At the HISS level, In4Ga3N7 [R3m] shows a theoretical largest E_g near the Fermi energy of 1.684 eV and a theoretical energy of the lowest unoccupied state relative to the highest occupied state of 1.684 eV.
At the GW (G0W0 from r2SCAN) level, a Heᵢ (q = 0) center in r-boron nitride [R3m, no. 160] (50-atom simulation cell) shows a theoretical largest E_g near the Fermi energy of 5.763 eV and a theoretical energy of the lowest unoccupied state relative to the highest occupied state of 5.763 eV. Measurements on undoped BN (3-layer polytype, R3m) find an optical gap of 5.95 eV (8 K, micro-photoluminescence).
According to HISS, CuGaW2O8 [C2/c] has a theoretical largest E_g near the Fermi energy of 2.170 eV and a theoretical energy of the lowest unoccupied state relative to the highest occupied state of 2.170 eV.
At the AK13 level, Hf₃TiS₄Se₄ [P3̄m1, no. 164] shows a theoretical largest E_g near the Fermi energy of 0.373 eV and a theoretical energy of the lowest unoccupied state relative to the highest occupied state of 0.373 eV.
According to SCAN0, a V_Sn (q = 0) center (site 2 of 2) in MgSnO₂ [Fmm2, no. 42] (36-atom simulation cell) (remark: doubtful) has a theoretical largest E_g near the Fermi energy of 2.083 eV.
According to DD-r2SCANH, CaBiO2I [I4mm] has a theoretical largest E_g near the Fermi energy of 3.475 eV and a theoretical energy of the lowest unoccupied state relative to the highest occupied state of 3.475 eV.
At the HSE06+D3(BJ) level, a Br_I center in ZrVI₆ [P3̄1m, no. 162] (1/18 substitution) (remark: not the ground state) shows a theoretical largest E_g near the Fermi energy of 1.628 eV, a theoretical energy of the lowest unoccupied state relative to the highest occupied state of 1.628 eV, a net magnetic moment of the simulation cell (spin only) of 9 Bohr magnetons and a maximum local spin moment of 2.587 Bohr magnetons.
According to DFT (r2SCAN), a S_Se center in Ba₄SbSe₂Br [I4/mmm, no. 139] (1/8 substitution) has a theoretical largest E_g near the Fermi energy of 0.841 eV and a theoretical energy of the lowest unoccupied state relative to the highest occupied state of 0.841 eV.
According to r2SCAN+D4, Fr₂LiAlF₆ [P3̄m1, no. 164] has a theoretical largest E_g near the Fermi energy of 7.523 eV and a theoretical energy of the lowest unoccupied state relative to the highest occupied state of 7.523 eV.
At the r2SCAN+SOC level, a Pb_Ga center (next to 3 As and 1 P) in Ga₂AlPAs₂ [C2, no. 5] (1/12 substitution) shows a theoretical largest E_g near the Fermi energy of 0.821 eV and a theoretical energy of the lowest unoccupied state relative to the highest occupied state of 0.000 eV.
According to DFT (PBEsol), a Si_Ge (q = 0) center (6-fold site) in HfGe₃Si₂N₈ [C2/m, no. 12] (28-atom simulation cell) has a theoretical largest E_g near the Fermi energy of 0.862 eV and a theoretical energy of the lowest unoccupied state relative to the highest occupied state of 0.862 eV.
At the M06-2X level, beta-CuCNS [P6₃mc, no. 186] shows a theoretical largest E_g near the Fermi energy of 6.004 eV and a theoretical energy of the lowest unoccupied state relative to the highest occupied state of 6.004 eV. In experiments on CuCNS (P63mc), the band gap is 3.6 eV.
According to HSEsol, Ir₃In₇ [Im3̄m, no. 229] has a theoretical largest E_g near the Fermi energy of 0.291 eV and a theoretical energy of the lowest unoccupied state relative to the highest occupied state of 0.291 eV.
At the DFT (r2SCAN) level, a V_I (q = 0) center (5-fold site) in rubidium hexaiodopalladate(IV) (Rb₂PdI₆) [I4/m, no. 87] (36-atom simulation cell) shows a theoretical largest E_g near the Fermi energy of 0.272 eV and a theoretical energy of the lowest unoccupied state relative to the highest occupied state of 0.272 eV.
At the DFT (r2SCAN) level, a Sn_Ga center (next to 2 As and 2 P) in Ga₃PAs₂ [C222, no. 21] (4.17% Sn substitution) shows a theoretical largest E_g near the Fermi energy of 1.165 eV and a theoretical energy of the lowest unoccupied state relative to the highest occupied state of 0.000 eV.
According to hybrid DFT (HSE06), In₃Ga₅P₅As₃ [Pmm2, no. 25] has a theoretical largest E_g near the Fermi energy of 1.361 eV and a theoretical energy of the lowest unoccupied state relative to the highest occupied state of 1.361 eV.